orthorhombic Ni4B3, biaxial ε∥ = -1%, (001) plane; r2SCAN; atomic volume 8.1 A^3/atom; vs observed: unstrained Ni4B3 (Pnma): volume 8.36 Å³/atom (diffraction)
cubic perovskite cesium calcium fluoride; PET-OMAD-S+D3(BJ) (machine-learned potential); atomic volume 17.6 A^3/atom
Fe (iron) (Fm-3m), biaxial ε∥ = +3%, (110) plane; MACE-MPA-0 (machine-learned potential); atomic volume 11.2 A^3/atom; vs observed: unstrained Fe (Fm-3m): volume 11.58 Å³/atom (diffraction)
BiTeCl (bismuth tellurochloride) (P6_3mc); PET-OMat-S+D3(BJ) (machine-learned potential); atomic volume 32.7 A^3/atom